| Crystal | Symmetry | Case | measured | Theory | Remark | Result |
|---|---|---|---|---|---|---|
| Cu$_3$Fe | Fm$\bar{3}$m, #225 | - | - | r2SCAN | - | density of electronic states g(E) within roughly 0.2 eV on either side of the Fermi level 0.521 states/eV per atom; average Fermi velocity 5.144 10⁵ m/s; spin polarization near the Fermi level -45.71 %; largest local magnetic moment (spin contribution) 3.086 μ_B |
| PdAgAuIn | P3m1, #156 | lattice parameters set to PdAgCuIn values | - | optB86b-vdW | - | calculated energy gap 0.00 eV |
| ZrTaPtZn | P4mm | - | - | LAK | - | density of electronic states g(E) within roughly 0.2 eV on either side of the Fermi level 0.804 states/eV per atom; average Fermi velocity 4.327 10⁵ m/s |
| HfSTe | - | nanosheet, ε$_{biax}$ = -1.2% in plane | - | r2SCAN | - | energy difference ΔE with respect to the unstrained lattice 3.781 meV/atom; mean in-plane 2D stress (positive = tensile) -1.005 N/m |
| SnSe | Cmcm, #63 | -0.5% strain applied along the [100] axis | - | rVV10 | - | maximum first-shell bond length around selenium 3.067 Å; mean strain normal to the load axis 0.127 % |
| monoclinic Zn₃SSeTe | Cm, #8 | - | - | HSE06@PBE | - | calculated direct band gap 1.870 eV |
| K$_4$HI$_3$ | P4/mmm, #123 | - | - | PBE+D3 | - | CBM effective mass 0.99 mₑ |
| HgSiS$_3$ | - | nanosheet | - | HSE06 | - | calculated energy gap 0.00 eV |
| W$_3$GeSi$_5$ | Fmm2, #42 | (001) biaxial strain, ε$_∥$ = +4.5%, ε$_⊥$ = 0 | - | PBEsol | - | energy difference ΔE with respect to the unstrained lattice 84.11 meV/atom; mean in-plane stress σ$_∥$ (positive = tensile) 19.77 GPa |
| CaTl$_2$Si$_2$ | P4mm, #99 | +1% biaxial strain parallel to (110) | - | revPBE+D3(BJ) | - | average volume per atom 29.0 A^3/atom |
| MoZrN2 | P4/mmm | - | - | SCAN | doubtful: it includes the strain energy of another functional's geometry | formation energy from the elements -1.05 eV atom⁻¹ |
| CuAuSn | I4/mmm, #139 | -4.5% biaxial strain parallel to (110) | - | PET-MAD-S 1.6 (machine-learned potential) | - | average volume per atom 17.9 A^3/atom |
| ordered PbSe$_{0.5}$Te$_{0.5}$ | P4/mmm, #123 | - | - | GFN1-xTB (tight binding) | - | lowest ω$_{opt}$(Γ) (< 0 if imaginary) -76.83 cm-1 |
| t-Te | - | +1% biaxial strain parallel to (0001) | unstrained Te (P3121): electron mass 0.08 m_e (density-of-states) | PBE | doubtful: the gap is so narrow that the bands may be inverted | CBM effective mass 0.06 mₑ |
| C14 Laves phase TiFe$_2$ | P6$_3$/mmc, #194 | +1.2% strain applied along the [0001] axis | TiFe2 (P63/mmc): ordered moment 1.4 μB (for Fe, the largest, on the 6h site, at 4 K) | PBEsol | - | density of electronic states g(E) within roughly 0.4 eV on either side of the Fermi level 1.189 states/eV per atom; spin polarization near the Fermi level -7.32 %; largest local magnetic moment (spin contribution) 1.592 μ_B |
| rutile GeO$_2$ | - | - | formation enthalpy -580 kJ/mol, or -2 eV/atom (tetragonal, 298 K) | r2SCAN | doubtful: it includes the strain energy of another functional's geometry | formation energy from the elements -1.86 eV atom⁻¹ |
| ordered Ba$_{0.5}$Ca$_{0.5}$TiO$_3$ | P4/mmm, #123 | +2.25% strain applied along the [100] axis | - | MACE-MPA-0 (machine-learned potential) | - | energy difference ΔE with respect to the unstrained lattice 4.207 meV/atom; σ (uniaxial, tension positive) 4.690 GPa |
| BaHgTe$_2$ | R$\bar{3}$m, #166 | lattice parameters set to PbHgTe$_2$ values | - | PBE | - | calculated direct band gap 0.602 eV |
| kotulskite (PdTe) | - | - | - | PBEsol | - | density of electronic states g(E) within roughly 0.2 eV on either side of the Fermi level 0.488 states/eV per atom; average Fermi velocity 6.031 10⁵ m/s; Drude ħω_p (rms average over x, y and z) 5.934 eV; ab-plane unscreened plasma frequency 5.438 eV; Drude plasma frequency for light polarized along c 6.820 eV; bulk resistivity × MFP, directional mean 9.393 10⁻¹⁶ Ω m² |
| Mn3Sn | I4/mmm | - | Mn3Sn (phase not stated): ordered moment 3 μB (for Mn, approximate, non-collinear 120 degree order) | PBE | - | density of electronic states g(E) within roughly 0.2 eV on either side of the Fermi level 0.603 states/eV per atom; average Fermi velocity 2.669 10⁵ m/s; spin polarization near the Fermi level -67.69 %; largest local magnetic moment (spin contribution) 2.988 μ_B |
| NaLaZr$_2$O$_6$ | Amm2, #38 | - | - | PBE | - | formation energy from the elements -3.18 eV atom⁻¹ |
| Cs$_2$AgSbCl$_6$ double perovskite | - | -1.5% biaxial strain parallel to (001) | - | HSE06@PBE | - | calculated energy gap 2.02 eV |
| VFe$_2$Si | Fm$\bar{3}$m, #225 | lattice parameters set to MnFe$_2$Si values | - | PET-OMat-S (machine-learned potential) | - | elastic constant C$_{11}$ 244.1 GPa; elastic constant C$_{12}$ 269.0 GPa; elastic constant C$_{44}$ 119.4 GPa |
| Ba$_3$HfSn$_2$O$_9$ | P4/mmm, #123 | - | - | HSE06@PBE | - | calculated energy gap 3.14 eV |